First-principles data

We ran WC on Cd2Pd3Si [R-3m] and found that its volume is 16.2 Å³ per atom.

We ran LDA on CdAt$_2$ [No. 137] and found that its volume is 41.6 Å³ per atom.

We ran LDA on RuIr7 [Fm-3m] and found that its volume is 13.7 Å³ per atom.

We ran GAM on InAl$_4$P$_4$Sb [No. 160] (+1.5% uniaxial strain along [11-20]) and found that its volume is 23.6 Å³ per atom.

We ran PET-MAD-S 1.6 (machine-learned potential) on Sn5Ge4Si3 [P3m1] and found that its volume is 27.1 Å³ per atom.

We ran r2SCAN+D3(BJ)+SOC on HgCdS2 [Cm] and found that its volume is 25.2 Å³ per atom.

We ran HSE06 on TiMo$_7$ [No. 123] and found that its volume is 15.4 Å³ per atom.

We ran PBEsol on BaCaAuP [No. 216] and found that its volume is 25.8 Å³ per atom.

When CuSn4 [Ccce] is calculated with r²SCAN, the volume is 24.0 Å³ per atom.

When Ag$_4$Au$_2$In [No. 8] is calculated with PET-OMAD-S (machine-learned potential), the volume is 17.3 Å³ per atom.

We ran optPBE-vdW on SrZn$_3$Al [No. 107] and found that its volume is 21.4 Å³ per atom.

When AgBiSeF$_2$ [No. 63] is calculated with PBE0+SOC, the volume is 22.2 Å³ per atom.

When Li$_2$InGaS$_4$ [No. 82] is calculated with HSE06, the volume is 21.4 Å³ per atom.

We ran PBEsol on LuCoC [P42/mmc] and found that its volume is 13.7 Å³ per atom.

When TaNi$_3$ [No. 221] is calculated with EAM (force field), the volume is 11.9 Å³ per atom. As measured, TaNi3 (Pmmn) has a volume of 12.22 Å³/atom (diffraction).

When Cu2GaBSe4 [I-4] is calculated with LDA, the volume is 18.6 Å³ per atom.

When beta-WO$_3$ [No. 60] (-1% uniaxial strain along [100]) is calculated with PBEsol, the volume is 13.8 Å³ per atom. Experiment gives unstrained WO3 (P21/c) a volume of 13.24 Å³/atom (diffraction).

We ran PET-MAD-S 1.6+D3(BJ) (machine-learned potential) on BaMgSbF [No. 129] and found that its volume is 25.4 Å³ per atom.

We ran MACE-MPA-0 (machine-learned potential) on BaAgO$_2$ [No. 123] and found that its volume is 17.6 Å³ per atom.

When Au3In [Pm-3m] is calculated with r2SCAN+rVV10, the volume is 18.2 Å³ per atom. As measured, Au3In (Pmmn) has a volume of 17.98 Å³/atom (diffraction).

When SrCa3Ge4 [Cm] (-2% uniaxial strain along [100]) is calculated with HSE06, the volume is 25.7 Å³ per atom.

We ran PBEsol on Ga2Al2P3Sb [C2] (at 1.5 GPa) and found that its volume is 21.7 Å³ per atom.

We ran SevenNet-l3i5 (machine-learned potential) on Co$_4$Mn$_3$Fe [No. 229] and found that its volume is 10.7 Å³ per atom.

We ran r²SCAN on K$_3$NbO$_4$ [No. 44] and found that its volume is 22.5 Å³ per atom.